DFT results

[DFT-PBEsol] Ba2Bi2O2Se3 in C2/m, +1.5% uniaxial strain along [010]: theoretical lowest direct band-gap energy E_dir = 1.272 eV
[DFT-PBEsol] ordered Ge₀.₃Si₀.₇ in #44, at 4 GPa: longest Si–neighbour distance in the first coordination sphere = 2.361 angstrom, relative change in volume ΔV/V_0 = -4.135 %
[DFT-PBEsol] wurtzite HgTe in #186, -0.75% biaxial strain in the (11-20) plane: atomic volume = 35.4 Å³/atom [measured: unstrained HgTe (F-43m): volume 33.70 Å³/atom (diffraction)]
[DFT-PBEsol] Hg₂Zn₃S₄Se in #160: average electron effective mass = 0.07 m₀
[HSEsol] NaCrS₂ in #164: net magnetic moment μ = 0.75 μB per atom
[MS2] HfTe2, sheet: work function = 4.88 eV
[LAK] TiO₂ in #227, +1.2% biaxial strain in the (001) plane: E_strained − E_unstrained = 1.566 meV per atom, avg. in-plane stress (+ = tension) = 0.892 GPa
[DFT-r2SCAN] 15R-SiC in R3m, -0.5% biaxial strain in the (0001) plane: static relative permittivity = 9.9 [measured: unstrained SiC (15R, R3m): static permittivity 9.7 (in the basal plane)]